Computed values

Within DFT-r2SCAN, intermetallic Ti3TaSn2 [P-3m1] is found to have a single-crystal elastic constant C33 of 236.2 GPa, a single-crystal elastic constant C44 of 53.40 GPa, a Poisson's ratio from the Hill-averaged bulk and shear moduli of 0.319, a longitudinal sound velocity vl (polycrystalline) of 4.958 km/s, a shear sound speed (polycrystalline) of 2.555 km/s and a Debye characteristic temperature from elastic data of 324.0 K.
zavaritskite (BiOF) was studied in DFT-HSE06, where its atomic volume equals 15.2 Å^3/atom. Experimentally, it has a volume of 14.66 Å³/atom (diffraction).
ordered Bi2Se1.5Te1.5 [R-3m] was studied in r²SCAN+D3(BJ), where its atomic volume equals 31.8 Å^3/atom.
Within PET-OMat-S (machine-learned potential), Mo4AlGeC2 [P-6m2] is found to have a bulk elastic modulus of 194 GPa.
scandium gallium aluminum oxide (ScGaAl2O6) [P-3m1] (-3% [0001] uniaxial strain) was studied in PET-OMat-S (machine-learned potential), where its strain energy Es equals 7.487 meV/atom and its uniaxial stress (tension positive) equals -7.743 GPa.
ordered NiGe1.5Si0.5 [Aem2] (at a pressure of 3 GPa) was studied in MACE-MPA-0 (machine-learned potential), where its atomic volume equals 14.4 Å^3/atom.
Within SOGGA11, intermetallic MnPt7 [I4/mmm] (+2.25% [001] uniaxial strain) is found to have a theoretical bandgap of 0.00 eV.
P2O5 [P63/mmc] was studied in SOGGA11, where its hole effective mass (harmonic mean over directions) equals 2.155 m_0.
AlB2-type VB2 (ε_biax = -2.4% in the (0001) plane) was studied in DFT-r2SCAN, where its (0001) out-of-plane strain equals 1.200 %.
Within DFT-PBEsol, GeC [P3m1] (at 10 GPa) is found to have an atomic volume of 11.4 Å^3/atom.
Within GFN1-xTB (tight binding), intermetallic Rh8Au [I4/mmm] is found to have an atomic volume of 14.7 Å^3/atom.
TiNb3CN3 [P3m1] (under biaxial strain of +1.6% in the (0001) plane, other dimensions fixed) was studied in r²SCAN+rVV10, where its mean density of states in a window of roughly ±0.2 eV centred on EF equals 0.440 states/eV per atom.
intermetallic Ir5Au [P4/mmm] was studied in optPBE-vdW, where its bulk elastic modulus equals 275 GPa.
ordered SnZnTe0.75Se1.25 [Cmm2] (ordered Cmm2 structure with 58% unlike-atom pairs) was studied in BEEF-vdW, where its theoretical bandgap equals 0.00 eV.
Kr [Fm-3m] (at a pressure of 4 GPa) was studied in DFT (LDA), where its hole effective mass (harmonic mean over directions) equals 0.939 m_0.
Within DFT-PBEsol, intermetallic Ni2Pd4Au3In3 [P3m1] (in the unit cell of Ni2Pd4Cu3In3) is found to have a mean density of states in a window of roughly ±0.4 eV centred on EF of 0.501 states/eV per atom.
intermetallic TiV5 [Cmmm] was studied in rev-vdW-DF2, where its atomic volume equals 13.7 Å^3/atom.
Within DSH, ordered MgSn0.5Si0.5N2 [I-42m] is found to have an E_onset (α = 10 μm⁻¹) of 4.741 eV, a R(589 nm) of 13.01 %, a refractive index at a wavelength of 589 nm of 2.128, an absorption index k at 589 nm of 0.000, a refractive index at a wavelength of 193 nm of 2.793 and an absorption index k at 193 nm of 0.760.
gallium aluminum nitride (Ga2AlN3) [Cm] (ordered Cm structure with 39% unlike-atom pairs) was studied in DFT-PBEsol, where its theoretical bandgap equals 2.55 eV. When Ga2AlN3 (alloy, P63mc) is measured, the band gap is 4.09 eV (film, photoluminescence peak).
Within DFT-r2SCAN, ordered Cs0.5K0.25Rb0.25Mg0.5Cd0.5Sb [Fmm2] (-1.2% [100] uniaxial strain) is found to have an electron effective mass of 0.17 m_0.
Within DFT-r2SCAN, ScGaB2O6 [R-3] is found to have an atomic volume of 9.3 Å^3/atom.
Within SCAN, rubidium magnesium bismuth chloride (RbMgBiCl6) [P312] is found to have an atomic volume of 31.9 Å^3/atom.
hafnium chromium silicide (Hf2CrSi6) [C222] was studied in TPSS, where its mean density of states in a window of roughly ±0.2 eV centred on EF equals 0.317 states/eV per atom.
Y6CoBiSb [P-6] (+3% biaxial strain in the (10-10) plane) was studied in DFT-PBEsol, where its atomic volume equals 27.1 Å^3/atom.
Within DFT-PBEsol, VTi2Si2C5 [P3m1] is found to have an atomic volume of 11.5 Å^3/atom.
Within EAM (force field), intermetallic Zr2Co2Ni [Immm] (ε_biax = +0.8% in the (001) plane) is found to have an atomic volume of 15.2 Å^3/atom.
BaCaTaNbO6 [F-43m] (+3% uniaxial strain along [001], other dimensions held) was studied in r²SCAN+SOC, where its mean density of states in a window of roughly ±0.2 eV centred on EF equals 0.276 states/eV per atom, its strain energy Es equals 12.22 meV/atom and its uniaxial stress (tension positive) equals 9.354 GPa.
LuCo [R-3m] was studied in MS-PBEl, where its atomic volume equals 18.8 Å^3/atom.
C6H7N3O3 [P21/c] was studied in optB88-vdW (remark: doubtful), where its electron effective mass equals 4.70 m_0.
Within DFT-HSE06, ordered SnSe0.75Te0.25 [Pm] is found to have a theoretical bandgap of 0.82 eV.
Within MS-B86bl, ZrTiVSe6 [Cm] is found to have a mean density of states in a window of roughly ±0.2 eV centred on EF of 0.373 states/eV per atom, a spin polarization near the Fermi level of 63.13 % and a largest on-site spin moment of 1.423 μB.
MgGeS2 [P4/mmm] was studied in RPA@r²SCAN, where its E_form equals -0.97 eV/atom.